DFT results

With r2SCAN, we obtain for a (11$\bar{2}$0) slab of GaIn$_{2}$PAs$_{2}$ [P3m1, trigonal] (t$_{film}$ = 4.2 Å) (remark: doubtful: it includes the strain energy of another functional's geometry) a surface energy of 0.51 J/m2.
With PBEsol, we obtain for a neutral Ga-site vacancy (VGa) in IGZO [R3m, rhombohedral] (28-atom host supercell) a mean outward shift of the defect site's first shell of neighbours of 0.166 Å and a largest shift of a host atom of 0.440 Å.
With PBE, we obtain for a Bi atom occupying a Ge lattice site (BiGe) in half-Heusler PtTiGe (1 out of 8) (remark: doubtful: the moment doesn't fit the electron count, so bands are partly filled on this k-mesh) a net spin moment of the cell of 0.545 μB and a largest spin moment on one atom of 0.061 μB.
With MACE-MPA-0 (machine-learned potential), we obtain for a neutral Mg-site vacancy (VMg) in wurtzite magnesium telluride (biaxially strained by -0.75% in the (0001) plane, supercell of 36 atoms, magnesium-rich) a formation energy of 2.17 eV.
Calculations on a two-dimensional crystal of HfSSe [P3m1, trigonal] (layer count 4) with PET-OMat-S+D3(BJ) (machine-learned potential) yield a cleavage energy of 0.43 J/m2.
Calculations on lanthanum aluminum germanide [I4$_{1}$md, tetragonal] with PBEsol yield a volume of 23.0 Å³/atom. In experiments on it, the volume is 23.23 Å³/atom (diffraction).
With LDA, we obtain for SnTi$_{2}$ZrS$_{8}$ [Pm, monoclinic] a density of states within about 0.4 eV of the Fermi level of 0.178 states/eV per atom.
With PBEsol+D3, we obtain for a neutral O vacancy (next to 1 Ge and 2 Si) in GeSiO4 [Cmmm] (under +2% of biaxial strain in the (001) plane ({001} on the underlying tetragonal axes), 24-atom cell, from the pure elements) (remark: doubtful: it includes the strain energy of another functional's geometry) a formation energy of 4.68 eV.
Calculations on neutral interstitial Sb (Sb$_\text{i}$) in CuAu-ordered GaSb$_{0.5}$As$_{0.5}$ [P$\bar{4}$m2, tetragonal] (32-atom supercell, referenced to the pure elements) with PBE yield a formation energy of 2.84 eV.
Calculations on As substituting for Ge (next to 1 Ge and 3 Si) in Ge3Si [P63mc] (under -1.6% of biaxial strain in the (0001) plane, 1 in 24) with PBEsol yield a lattice constant a of 3.903 Å, a lattice constant c of 13.09 Å, a mean distance from the doped site to its 4 nearest neighbours of 2.449 Å and a change in volume per atom of 0.161 %.
Calculations on Sn$_{2}$ZrHf$_{3}$O$_{2}$ [C2, monoclinic] with PBEsol (remark: doubtful: the cell and its end members may not have kept one structure) yield an energy of mixing from Hf3Zr3O2 and Hf3Sn3O2 in the P321 structure of -53.47 meV/atom.
With MEAM (force field), we obtain for a (110) slab of B2 FeCo [Pm$\bar{3}$m, cubic] (t$_{film}$ = 15.8 Å) a surface energy of 2.48 J/m2.